DFT results

compound & symmetry & system & method & remark & result & measured \\
\hline
SnSi3 & P-4m2 & In substituting for Sn, 1 in 8 & DFT-PBEsol & doubtful: it includes the strain energy of another functional's geometry & substitutional energy 0.52 eV & - \\
CaBi2 & Cmcm & (001) surface, 11.3 Å film & PBE+D3(BJ) & - & N(E) within ~0.2 eV of E$_{F}$ 0.609 states/eV per atom & - \\
orthorhombic Cu$_{2}$GaInO$_{4}$ & Pmma & mercury-for-gallium substitution, 1 in 4 & DFT-r2SCAN & - & lattice constant a 11.51 angstrom; cell parameter along the b axis 3.218 angstrom; c lattice constant 5.523 angstrom; mean dopant-site bond length (CN = 6) 2.305 angstrom; per-atom volume change ΔV/V$_{0}$ 4.150 % & - \\
monoclinic NiPdTe$_{4}$(010) & C2/m & 8.0 Å film & DFT-PBEsol & - & N(E) within ~0.2 eV of E$_{F}$ 0.634 states/eV per atom & - \\
IrRu$_{2}$ & - & (0001)-oriented slab, about 13 Å thick ({111} on the underlying cubic axes), with Fe for the outermost Ru & DFT-PBEsol & - & N(E) within ~0.2 eV of E$_{F}$ 1.231 states/eV per atom; spin polarisation in the vicinity of the Fermi level -30.98 %; maximum spin magnetic moment on a single atom 2.694 μ_B & - \\
orthorhombic titanium dioxide (TiO$_{2}$) & Pnma & (010) surface plane, 9.4 Å film & DFT-PBE & - & VBM depth below vacuum 7.34 eV & TiO2 (phase not stated): ionisation energy = 7.3 eV \\
ordered GeS$_{1.5}$Se$_{0.5}$ & - & 2D form & PW91 & doubtful & electron affinity 5.61 eV & - \\
rhombohedral Bi$_{2}$STe$_{2}$ & R$\bar{3}$m & 2D form, 3 layers & DFT (LDA) & - & CBM effective mass 0.07 m₀ & - \\
alpha-Al2S3 & P61 & - & HSE06@PBE & - & calculated largest spacing between adjacent energy levels near the Fermi level 4.107 eV; calculated energy gap between occupied and unoccupied states 4.107 eV & band gap = 4.1 eV \\
orthorhombic Co$_{5}$Fe$_{3}$ & Pmm2 & ruthenium-for-iron substitution (site 3 of 3), 8.33% Ru & DFT-PBE & - & N(E) within ~0.4 eV of E$_{F}$ 0.973 states/eV per atom; spin polarisation in the vicinity of the Fermi level -61.80 %; total spin magnetic moment of the cell 65.42 μ_B; maximum spin magnetic moment on a single atom 2.718 μ_B & - \\
monoclinic ordered Hf$_{0.5}$Zr$_{0.5}$Br$_{4}$ & P2 & - & r²SCAN+D3(BJ) & - & calculated bandgap energy 3.15 eV & - \\
orthorhombic GaMg$_{14}$Mo & Amm2 & neutral hydrogen interstitial defect, 32-atom cell & DFT (LDA) & - & N(E) within ~0.4 eV of E$_{F}$ 0.469 states/eV per atom & - \\
monoclinic molybdenum sulfide selenide (MoSeS) & C2/m & 2D form, 2 layers & DFT (LDA) & - & calculated bandgap energy 1.08 eV & MoSeS (P3m1): optical gap = 1.78 eV (film, 1 layer, 0 K, photoluminescence of the neutral exciton) \\
tetragonal As$_{2}$Ga$_{5}$P$_{2}$Sb(100) & I$\bar{4}$m2 & 4.0 Å film & DFT-PBE & doubtful: it includes the strain energy of another functional's geometry & surface energy σ 0.44 J/m2 & - \\
orthorhombic Fe$_{2}$Ni(110) & Cmme & 3.5 Å film & DFT (LDA) & - & N(E) within ~0.2 eV of E$_{F}$ 1.133 states/eV per atom; spin polarisation in the vicinity of the Fermi level -60.98 %; maximum spin magnetic moment on a single atom 2.819 μ_B & - \\
rhombohedral zinc silicon nitride (ZnSiN$_{2}$) & R$\bar{3}$m & - & HSE06@PBE & - & calculated E$_{g}$ (direct) 4.270 eV & - \\